First-principles data

DFT-HSE06 gives BaPdCl4 (010) (Pbcn) (film 18.6 angstroms in thickness) a calculated minimum direct band gap of 3.163 eV.
DFT-HSE06 gives Ca3HfZr2N6 (C2/m) a calculated minimum direct band gap of 1.742 eV.
DFT-HSE06 predicts that the (11-20) surface of LuTeH (P-6m2) (3.9 Å film) has a calculated minimum direct band gap of 1.544 eV.
PBEsol+D3(BJ) predicts that InGa2As2Sb (100) (Imm2) (film 8.4 angstroms in thickness) has a calculated minimum direct band gap of 0.949 eV.
HSEsol gives ordered Rb0.5K2.5As (11-20) (P3m1) (film 11.5 angstroms in thickness) a calculated minimum direct band gap of 0.444 eV.
Experimentally, MgO2 (Pa-3) has an optical gap of 4.41 eV (nanostructure, UV-Vis absorption). DFT-HSE06 predicts that cubic magnesium dioxide (110) (film 5.1 angstroms in thickness) has a calculated minimum direct band gap of 3.837 eV.
Experimentally, Al0.5In0.5N (alloy, wurtzite, P63mc) has an optical gap of 2.56 eV (film, sputtered on sapphire, degenerate n-type 10^20-10^21 cm-3, Burstein-Moss shifted). MVS predicts that the (010) surface of InAlN2 (Pna21) (16.6 Å film) has a calculated minimum direct band gap of 2.135 eV.
DFT-r2SCAN gives RbLi2SbBr6 (11-20) (R-3) (film 10.3 angstroms in thickness) a calculated minimum direct band gap of 2.924 eV.
HISS+SOC predicts that Rb3CoH6 (110) (Fm-3m) (film 6.0 angstroms in thickness) has a calculated minimum direct band gap of 3.433 eV.
HSE06+D3(BJ) predicts that a 2D form of BiIn3Sb2Te9 (Cm) (1 ML) has a calculated minimum direct band gap of 0.945 eV.
DFT-HSE06 gives the (10-10) facet of lithium antimony hexafluoride (LiSbF6) (R-3) (film 4.5 angstroms in thickness) a calculated minimum direct band gap of 2.289 eV.
HSEsol gives CdInSbS (11-20) (R3m) (film 11.0 angstroms in thickness) a calculated minimum direct band gap of 1.406 eV.
HSEsol predicts that Sn3Ge2Si (100) (I-4m2) (6.5 Å slab, dangling bonds saturated with H) has a calculated minimum direct band gap of 1.821 eV.
r²SCAN+D4 predicts that the (10-10) surface of Sr2CdO3 (P-3m1) (12.3 Å film) has a calculated minimum direct band gap of 1.861 eV.
HISS predicts that the (001) surface of Ca3TaN3 (Cmcm) (7.6 Å film) has a calculated minimum direct band gap of 0.524 eV.
HSEsol gives MgBe2P2 (P-3m1) a calculated minimum direct band gap of 3.495 eV.